First-principles data

Ta3CN2 (space group Amm2), (010)-oriented surface, 9.2 Å film; WC; theoretical energy band gap: 0.00 eV
rock-salt indium monotelluride, (110)-oriented surface, 6.7 Å film; GGA-PBE; theoretical energy band gap: 0.00 eV; vs measured: bulk InTe (I4/mcm): band gap = 0.22 eV (polycrystal, optical absorption)
Bi2Li9Sb (space group Immm), (001)-oriented surface, 21.0 Å film; optB88-vdW; theoretical energy band gap: 0.77 eV
TaTiSiGe (space group Cm), (010)-oriented surface, 5.4 Å film; optB86b-vdW; theoretical energy band gap: 0.00 eV
ordered Sb2S1.5Te1.5 (space group C2/m); PBE0@PBE (remark: doubtful: the step to a band edge, which was taken from another method's bands, may not hold here); theoretical energy band gap: 0.00 eV
ordered Sc0.5Al0.5N (space group P3m1); r²SCAN; theoretical energy band gap: 3.56 eV
Cd6SSe2Te3 (space group Cm); HSE06@PBE; theoretical energy band gap: 0.97 eV
TaLi2SbN4 (space group C2/m); HSE; theoretical energy band gap: 1.80 eV
IrLaSi3 (space group I4mm), (100)-oriented surface, 8.5 Å film; BLYP; theoretical energy band gap: 0.00 eV; vs measured: bulk IrLaSi3 (I4mm): band gap = 0 eV (a metal, no gap)
magnesium germanium nitride (MgGeN2) (space group R3m), (11-20)-oriented surface, 6.4 Å film; HSE06@PBE; theoretical energy band gap: 2.17 eV; vs measured: MgGeN2 (Pna21): band gap = 4.28 eV (film, optical transmittance)
lonsdaleite-type tin, (0001)-oriented surface, 15.1 Å film, hydrogen-capped; GGA-PBEsol; theoretical energy band gap: 0.00 eV; vs measured: bulk Sn (Fd-3m): band gap = 0 eV (at an unstated temperature)
Al2YN3 (space group Cmc21), (110)-oriented surface, 5.0 Å film; HSE06@PBE; theoretical energy band gap: 2.69 eV
ordered Mg0.5Zn0.25Cd0.25WO4 (space group C2); GGA-PBE; theoretical energy band gap: 3.14 eV
In3P2As (space group I-4m2), (100)-oriented surface, 8.5 Å film; PBEsol+D3; theoretical energy band gap: 1.06 eV
zinc-blende indium(III) phosphide (space group F-43m), (110)-oriented surface, 6.3 Å film; HSE06@PBE; theoretical energy band gap: 1.28 eV; vs measured: bulk InP (F-43m): band gap = 1.35 eV (300 K)
ordered Zn0.4Cd0.6S0.8Te0.2 (space group I-4m2); GGA-PBEsol; theoretical energy band gap: 0.36 eV